Cu2ZnSiTe2Se2 (C2) | DFT-HSE06 | computed least direct gap: 1.36 eV | computed band gap with spin-orbit coupling: 1.21 eV
AgNdO2 (R-3m) | DFT-HSE06 (remark: 4f levels left out) | computed least direct gap: 4.21 eV | computed band gap with spin-orbit coupling: 3.91 eV
δ-LiO5V2 | HSE06+D3 | computed least direct gap: 2.28 eV | density: 3.24 g/cm³ | energy above competing phases: 58 meV/atom
KScTe3Zn (Cmcm) | DFT-HSE06 | computed least direct gap: 1.72 eV
AsK (P212121) | DFT-HSE06 | computed least direct gap: 1.32 eV | density: 2.97 g/cm³ | energy above competing phases: -38 meV/atom
sillenite-type Bi12GeO20 | DFT-HSE06 | computed least direct gap: 3.97 eV | computed band gap with spin-orbit coupling: 3.28 eV [measured: band gap = 3.25 eV (optical)]
HfSSe2 (P-1) | r2SCAN+rVV10 | computed least direct gap: 0.79 eV
CdLi2O4Ti (I-42m) | HSEsol | computed least direct gap: 5.38 eV | computed band gap with spin-orbit coupling: 4.54 eV | density: 4.26 g/cm³ | energy above competing phases: 64 meV/atom
Ba2O3Pb (P21/c) | DFT-HSE06 | computed least direct gap: 3.54 eV | density: 6.96 g/cm³ | energy above competing phases: 11 meV/atom
In6Se7 (P21/m) | DFT-HSE06 | computed least direct gap: 0.42 eV [measured: smallest direct gap = 0.77 eV (300 K, microthermoreflectance)]
O9V3Zr (C2/c) | DFT-HSE06 | computed least direct gap: 1.31 eV
Ca4N4Zr (P-1) | DFT-HSE06 | computed least direct gap: 2.26 eV | computed band gap with spin-orbit coupling: 2.16 eV | density: 3.35 g/cm³ | energy above competing phases: -10 meV/atom
Cd6GeO8 (Fm-3m) | DFT-HSE06 | computed least direct gap: 1.43 eV
KLuTe3Zn (Cmcm) | DFT-HSE06 | computed least direct gap: 2.11 eV | computed band gap with spin-orbit coupling: 1.84 eV
O6Sr3V (Cmc21) | DFT-HSE06 | computed least direct gap: 2.32 eV
GaO4V (Cmcm) | DFT-HSE06 | computed least direct gap: 4.84 eV | computed band gap with spin-orbit coupling: 4.76 eV
Ag2CaSe2 (P-3m1) | DFT-HSE06 | computed least direct gap: 1.52 eV
SrO3 (Aea2) | r2SCANh | computed least direct gap: 4.02 eV | computed band gap with spin-orbit coupling: 4.02 eV | density: 3.97 g/cm³ | energy above competing phases: 83 meV/atom
Cl3HgLi (Pnma) | DFT-HSE06 | computed least direct gap: 4.02 eV
double perovskite Ba2InO6Ta | r2SCAN0 | computed least direct gap: 7.13 eV | density: 7.86 g/cm³ | energy above competing phases: -81 meV/atom
CaGe4O9 (C2) | r2SCANh | computed least direct gap: 5.03 eV | density: 4.68 g/cm³ | energy above competing phases: 26 meV/atom [measured: CaGe4O9 (hexagonal): density = 4.61 g/cm³]
MoO2Br2 (Cc) | DFT-HSE06 | computed least direct gap: 2.21 eV
As4BeHgSi2 (I-4) | DFT-HSE06 | computed least direct gap: 1.85 eV | computed band gap with spin-orbit coupling: 1.56 eV
sulvanite-type Cu3S4Ta (P-43m) | DFT-r2SCAN | computed least direct gap: 2.54 eV
Mg2N2Zn (I4/mmm) | DFT-HSE06 | computed least direct gap: 1.46 eV | density: 3.96 g/cm³ | energy above competing phases: 93 meV/atom
ZnAlAsS (P3m1) | r2SCANh | computed least direct gap: 2.34 eV | density: 3.89 g/cm³
CaGeO5Zr (P-1) | DFT-HSE06 | computed least direct gap: 5.64 eV | computed band gap with spin-orbit coupling: 5.63 eV
Cu2CdSnSeS3 (Cm) | HSEsol | computed least direct gap: 1.04 eV | computed band gap with spin-orbit coupling: 1.02 eV | density: 5.15 g/cm³ | energy above competing phases: 3 meV/atom
Na2O4SiZn (Pc) | r2SCAN+rVV10 | computed least direct gap: 4.05 eV
MgCN2 (R-3m) | HSE06+D3 | computed least direct gap: 5.98 eV | density: 2.52 g/cm³
Zn2ScSbO6 (R3) | r2SCANh | computed least direct gap: 4.37 eV | computed band gap with spin-orbit coupling: 4.36 eV | density: 5.94 g/cm³ | energy above competing phases: 7 meV/atom
As4Cd3Ni3O16 (P21/c) | r2SCAN+U | computed least direct gap: 2.46 eV